{"formula": "clinopyroxene-type VLiO3", "xc": "DFT-HSE06", "theoretical band gap [eV]": 4.65, "measured": "band gap 3.1 eV (powder, 295 K, diffuse reflectance)"}
{"formula": "Hf2YBa3O9", "sg": "P-3m1, #164", "xc": "DFT-HSE06", "theoretical band gap [eV]": 0.00}
{"formula": "RhCu5Br12", "sg": "C2/m, #12", "xc": "r2SCAN+U+rVV10", "theoretical band gap [eV]": 0.00}
{"formula": "YbHfIr2", "sg": "P4/mmm", "xc": "DFT-r2SCAN", "theoretical band gap [eV]": 0.00}
{"formula": "IrLa4PS2", "sg": "P2/m, #10", "xc": "r2SCAN+rVV10", "theoretical band gap [eV]": 0.00}
{"formula": "Hf4Pd7Ga6", "sg": "Im-3m", "xc": "DFT-r2SCAN", "theoretical band gap [eV]": 0.00}
{"formula": "Cu9Au2Zn", "sg": "P4/mmm", "xc": "DFT-r2SCAN", "theoretical band gap [eV]": 0.00}
{"formula": "Tl4PaU3O12", "sg": "Im-3m", "xc": "DFT-HSE06", "theoretical band gap [eV]": 3.67}
{"formula": "MnAlCm3S7", "sg": "P63, #173", "xc": "DFT-HSE06", "theoretical band gap [eV]": 2.88}
{"formula": "RhRu3Sc4", "sg": "I4/mmm, #139", "xc": "DFT-r2SCAN", "theoretical band gap [eV]": 0.00}
{"formula": "C17H16AgClN2", "sg": "P-1, #2", "xc": "r2SCAN+rVV10", "theoretical band gap [eV]": 3.54}
{"formula": "PtNi3", "sg": "Cmcm, #63", "xc": "DFT-HSE06", "theoretical band gap [eV]": 0.00}
{"formula": "Mn2TlRb3Cl9", "sg": "P-3m1, #164", "xc": "r2SCAN+U+rVV10", "theoretical band gap [eV]": 0.00}
{"formula": "La3As2P", "sg": "Immm, #71", "xc": "r2SCAN+rVV10", "theoretical band gap [eV]": 0.00}
{"formula": "BaLi2GeSe3S", "sg": "Cm, #8", "xc": "DFT-HSE06", "theoretical band gap [eV]": 2.45}
{"formula": "NiV2S5", "sg": "Cmcm", "xc": "DFT-HSE06", "theoretical band gap [eV]": 0.00}
{"formula": "La2CoRhN", "sg": "P4/mmm", "xc": "DFT-r2SCAN", "theoretical band gap [eV]": 0.00}
{"formula": "La6Ti2O5S8", "sg": "P21/m", "xc": "DFT-HSE06", "theoretical band gap [eV]": 2.46}
{"formula": "Cu2AgTlF8", "sg": "I422, #97", "xc": "r2SCAN+U", "theoretical band gap [eV]": 0.99}
{"formula": "FeBiO4", "sg": "I41/a, #88", "xc": "DFT-HSE06", "theoretical band gap [eV]": 0.99}
{"formula": "TiAmLiO4", "sg": "P4/nmm, #129", "xc": "DFT-HSE06", "theoretical band gap [eV]": 1.89}
{"formula": "SnHfSr2O6", "sg": "Fm-3m, #225", "xc": "DFT-HSE06", "theoretical band gap [eV]": 5.76}
{"formula": "Ga3Al2", "sg": "P-1", "xc": "DFT-r2SCAN", "theoretical band gap [eV]": 0.00}
{"formula": "Nb2Rb4Si8O23", "sg": "P-1, #2", "xc": "DFT-HSE06", "theoretical band gap [eV]": 5.72}